We ran PBE on B2 TiRu in Pm-3m (+2.4% biaxial strain in the (111) plane) and found that its atomic volume is 15 Å3/atom. Experimentally, unstrained TiRu (Pm-3m) has a volume of 14.42 Å³/atom (diffraction). We ran PBE+D3(BJ) on Mg₂PBr in R3m, #160 (remark: without LO-TO splitting) and found that its ω_max(Γ) is 409 1/cm. When an ultrathin sheet of Sb₂Se₂Te is calculated with rev-vdW-DF2 (remark: doubtful), the ionization potential (IP) is 4.3 eV. We ran MACE-MPA-0 (machine-learned potential) on hcp zirconium (+2% biaxial strain in the (10-10) plane) and found that its lowest Γ-point phonon frequency excluding acoustic modes (imaginary reported as negative) is 64.47 1/cm.